## Ti6HgBi (space group Pm-3, cubic)
r2SCAN meta-GGA results
volume per atom: 18.1 Å³/atom

## (010) monoclinic InTaO4 surface
r2SCAN meta-GGA results
surface energy: 0.97 J/m2

## Co2RuSn3 (space group Pmma, orthorhombic)
r2SCAN meta-GGA results
maximum atomic magnetic moment μ_max: 1.47 μB
saturation magnetization: 0.00 T
Fermi-level spin polarization magnitude: 0.00 %
min(E_non-FM) − EFM: -41 meV per magnetic atom

## (01-12) Ba3W2O9 surface (space group R-3c, rhombohedral)
band alignment (HSE06, as a correction to r²SCAN) results
HSE06 CBO vs. GaN: 1.21 eV
HSE06 hole injection barrier from GaN: 0.72 eV
limiting band-offset barrier for carriers from GaN at the most stable face (HSE06): 0.72 eV

## SrAuIn3 (space group I4mm, tetragonal), neutral vacant Sr site, strontium-rich environment
r2SCAN meta-GGA results
defect formation energy: 3.13 eV

## (0001) AgPd2Se3 surface (space group P-3m1, trigonal)
the study of adsorption in HSE06+D4 (starting from r²SCAN+rVV10's structures) results
ΔE_ads of O (HSE06-D4): 2.56 eV
ΔE_ads of S (HSE06-D4): 0.65 eV
oxygen adsorption energy minus sulfur adsorption energy using HSE06 with the D4 dispersion correction: 1.911 eV

## LiHf4Se8 (space group R-3m, rhombohedral)
r²SCAN+rVV10 results
calculated bandgap: 0.00 eV

## Co2Al3 (space group I4/mmm)
r²SCAN+rVV10 results
enthalpy of formation: -0.45 eV per atom

## (102) Ba5Sb2O2 surface (space group P4/mmm, tetragonal)
r2SCAN meta-GGA results
surface energy: 0.49 J/m2

## ordered BeSnAs0.5P1.5 (space group C2, monoclinic)
HSE06 with spin-orbit coupling results
calculated bandgap: 1.45 eV

## Li2SnTeO6 (space group P-31c, trigonal)
G0W0@r²SCAN results
calculated G₀W₀ quasiparticle band gap: 5.54 eV
observed: Li2SnTeO6 (Pnn2): band gap = 4.0 eV

## BaSrTi2O6 (space group I4mm), neutral O vacancy, O-rich
r2SCAN meta-GGA results
defect formation energy: 5.21 eV

## (001) Y2FeCo2 surface (space group Immm, orthorhombic)
r2SCAN meta-GGA results
surface energy: 1.23 J/m2

## Gd3Sc5O12 (space group Ia-3d, cubic)
HSE06 hybrid DFT results
calculated bandgap: 5.54 eV

## Mg2Cd2TeSe3 (space group C2)
HSEsol results
calculated smallest direct band-gap energy Eg,dir: 2.29 eV
calculated band gap including spin-orbit coupling: 2.12 eV
theoretical density: 4.67 g/cm³
energy above the convex hull of competing phases: 51 meV/atom

## CoGa2O4 (space group P4122, tetragonal)
HSE06 hybrid DFT results
calculated bandgap: 2.80 eV
observed: CoGa2O4 (spinel, Fd-3m): optical gap = 3.55 eV (single crystal, ellipsometry)

## ScHfN2 (space group R-3m), neutral N vacancy
r2SCAN meta-GGA results
change in total supercell magnetisation on introducing a vacancy: 0.00 μB

## ordered Mg0.5Cd0.5SiP2 (space group I-4, tetragonal)
r²SCAN+rVV10 results
volume per atom: 20.9 Å³/atom

## Ti7W8 (space group P42/mnm)
revTPSS results
net magnetization: 0.00 Bohr magnetons per atom

## Sr2HgIn3 (space group Cm, monoclinic)
r2SCAN meta-GGA results
bulk elastic modulus: 41 GPa

## Sc2SnTe4 (space group C2/m, monoclinic)
r²SCAN+rVV10 results
theoretical density: 5.37 g/cm³
energy above the convex hull of competing phases: 44 meV/atom
cohesive energy: 4.20 eV per atom

## orthorhombic Bi2SiO5 (space group Cmc21, orthorhombic)
r²SCAN+rVV10 results
theoretical density: 7.97 g/cm³
energy above the convex hull of competing phases: 2 meV/atom
cohesive energy: 5.07 eV per atom

## Cu2InTe3 (space group Cc, monoclinic), neutral vacant Te site, tellurium-rich environment
r²SCAN+rVV10 results
defect formation energy: 2.33 eV

## Zr31GeN32 (space group Pm-3m, cubic)
r2SCAN meta-GGA results
enthalpy of formation: -1.85 eV per atom